crystal	space group	system	functional	result	measured
PtPd2	P-3m1, No. 164	point defect Pb_Pt, with 11.1% lead	DFT (PBEsol)	lattice parameter a 2.768 Å; c-axis length 6.753 Å; mean distance between the dopant and its 12 nearest neighbours 2.798 Å; ΔV/V (per-atom volumes) 1.843 %	-
SiC	P3m1	Sb substituting for Si (site 3 of 5), 1 in 20	DFT (r2SCAN)	lattice parameter a 3.102 Å; c-axis length 12.67 Å; mean distance between the dopant and its 4 nearest neighbours 2.059 Å; ΔV/V (per-atom volumes) 2.290 %	-
rocksalt caesium iodide	-	-	DFT (PBEsol)	lattice parameter a 7.644 Å; theoretical density 3.863 g cm⁻³; average nearest-neighbor distance ⟨dNN⟩ 3.822 Å; shortest nearest-neighbor distance 3.822 Å	a = 7.66 Å (β, rock-salt); CsI (Pm-3m): density 4.52 g/cm³ (single crystal, 293 K)
TlInIBr	P4mm	-	DFT (PBE)	lattice parameter a 4.168 Å; c-axis length 8.353 Å; theoretical density 6.020 g cm⁻³; average nearest-neighbor distance ⟨dNN⟩ 3.452 Å; mean interatomic distance between iodine and its 14 nearest neighbouring atoms 3.895 Å	-
Ti4C3N	R-3m	Cl substituting for N, 1 in 4	DFT (PBE)	lattice parameter a 3.091 Å; c-axis length 30.17 Å; mean distance between the dopant and its 6 nearest neighbours 2.383 Å; ΔV/V (per-atom volumes) 3.768 %	-
ordered Hg0.25Zn0.75S0.5Se0.5	Pmm2, No. 25	point defect P_S (next to 4 Zn), 1-in-8 replacement	DFT (r2SCAN)	lattice parameter a 3.961 Å; b-axis length 3.993 Å; c-axis length 11.45 Å; mean distance between the dopant and its 4 nearest neighbours 2.312 Å; ΔV/V (per-atom volumes) 0.033 %	-
tetragonal ferrous telluride	-	-	PBE+D3(BJ)	lattice parameter a 3.603 Å; c-axis length 6.279 Å; theoretical density 7.475 g cm⁻³; average nearest-neighbor distance ⟨dNN⟩ 2.558 Å; mean layer spacing 6.279 Å	a = 3.82, c = 6.29 Å (295 K, powder X-ray diffraction), density 6.8 g/cm³ (tetragonal, 298 K)
Pt5InP	P4/mmm, No. 123	point defect Ga_P, 1-in-4 replacement	DFT (PBE)	lattice parameter a 4.002 Å; c-axis length 7.113 Å; mean distance between the dopant and its 8 nearest neighbours 2.532 Å; ΔV/V (per-atom volumes) 0.919 %	-
Sc2Al	P63/mmc, No. 194	point defect Si_Al, 1-in-12 replacement	DFT (r2SCAN)	lattice parameter a 4.878 Å; c-axis length 6.146 Å; mean distance between the dopant and its 11 nearest neighbours 3.049 Å; ΔV/V (per-atom volumes) -0.889 %	-
ordered GaSe0.75S0.25	P3m1, No. 156	point defect Br_Se (site 2 of 3), 1-in-12 replacement	PBE+D3(BJ)	lattice parameter a 3.752 Å; c-axis length 15.89 Å; mean distance between the dopant and its 3 nearest neighbours 2.697 Å; ΔV/V (per-atom volumes) 0.680 %	-
RhGe (rhodium monogermanide)	Pnma, No. 62	-	DFT (PBEsol)	lattice parameter a 5.662 Å; b-axis length 3.280 Å; c-axis length 6.431 Å; theoretical density 9.763 g cm⁻³; average nearest-neighbor distance ⟨dNN⟩ 2.465 Å; shortest nearest-neighbor distance 2.465 Å	a = 5.704, b = 3.215, c = 6.504 Å (orthorhombic MnP-type, Pnma setting, single crystal X-ray diffraction, on the paper's own axes), density 9.7 g/cm³ (experimental, not X-ray)
ordered W0.125Mo0.875N	P2/m, No. 10	point defect O_N (site 4 of 4), with 12.5% oxygen	DFT (PBE)	lattice parameter a 4.955 Å; b-axis length 2.857 Å; c-axis length 11.54 Å; mean distance between the dopant and its 6 nearest neighbours 2.261 Å; ΔV/V (per-atom volumes) 0.865 %	-
CrTaO4 (chromium(III) tantalate)	Cmmm, No. 65	point defect Hf_Ta, biaxial ε∥ = -3% on (001) ≡ {001}_tet, doping level 1/4	DFT (PBE)	lattice parameter a 6.324 Å; b-axis length 6.441 Å; c-axis length 3.140 Å; mean distance between the dopant and its 6 nearest neighbours 2.057 Å; ΔV/V (per-atom volumes) 0.182 %	-
TiSiC2	P3m1, No. 156	-	DFT (PBE)	lattice parameter a 3.206 Å; c-axis length 15.96 Å	-
NbPt2Si3	Pmc21, No. 26	point defect Hf_Nb, 1-in-4 replacement	DFT (r2SCAN)	lattice parameter a 3.575 Å; b-axis length 9.421 Å; c-axis length 5.521 Å; mean distance between the dopant and its 10 nearest neighbours 2.781 Å; ΔV/V (per-atom volumes) 1.193 %	-
VPtNi	Pmmm, No. 47	-	DFT (PBEsol)	lattice parameter a 2.656 Å; b-axis length 3.591 Å; c-axis length 7.968 Å	-
δ-hafnium(III) nitride	-	-	DFT (PBEsol)	lattice parameter a 4.497 Å	a = 4.525 Å
laitakarite (Bi4Se3)	R-3m	Br substituting for Se (6-fold site), under +0.8% of biaxial strain in the (0001) plane, 1 in 12	PBE+D3(BJ)	lattice parameter a 4.310 Å; c-axis length 39.26 Å; mean distance between the dopant and its 6 nearest neighbours 3.189 Å; ΔV/V (per-atom volumes) 0.433 %	-
PtPdGeSi	Pmn21, No. 31	-	DFT (PBEsol)	lattice parameter a 3.574 Å; b-axis length 5.684 Å; c-axis length 6.045 Å; theoretical density 10.88 g cm⁻³; average nearest-neighbor distance ⟨dNN⟩ 2.447 Å; shortest nearest-neighbor distance 2.417 Å	-
ordered Sn0.25Si0.25Ge0.5	R3m, No. 160	point defect Sb_Si (site 2 of 2), 1-in-8 replacement	DFT (PBEsol)	lattice parameter a 4.159 Å; c-axis length 40.55 Å; mean distance between the dopant and its 4 nearest neighbours 2.686 Å; ΔV/V (per-atom volumes) 2.049 %	-
TaNb2N3	P-6m2, No. 187	point defect Sb_Nb, 1-in-8 replacement	DFT (PBE)	lattice parameter a 2.970 Å; c-axis length 8.764 Å; mean distance between the dopant and its 6 nearest neighbours 2.387 Å; ΔV/V (per-atom volumes) 2.056 %	-
LaCu2	P6/mmm, No. 191	-	DFT (PBEsol)	lattice parameter a 4.273 Å; c-axis length 3.745 Å; theoretical density 7.459 g cm⁻³; average nearest-neighbor distance ⟨dNN⟩ 2.677 Å; shortest nearest-neighbor distance 2.467 Å	a = 4.345, c = 3.819 Å (diffraction)
Li6CaCl8	Fm-3m	Cd substituting for Li, 1 in 12	DFT (LDA)	lattice parameter a 10.29 Å; mean distance between the dopant and its 6 nearest neighbours 2.771 Å; ΔV/V (per-atom volumes) 4.987 %	-
TiVSnS6	Cm, No. 8	-	PBE+D3(BJ)	lattice parameter a 18.16 Å; b-axis length 3.413 Å; c-axis length 5.505 Å; theoretical density 3.989 g cm⁻³; average nearest-neighbor distance ⟨dNN⟩ 2.399 Å; β (conventional cell) 90.41 degrees	-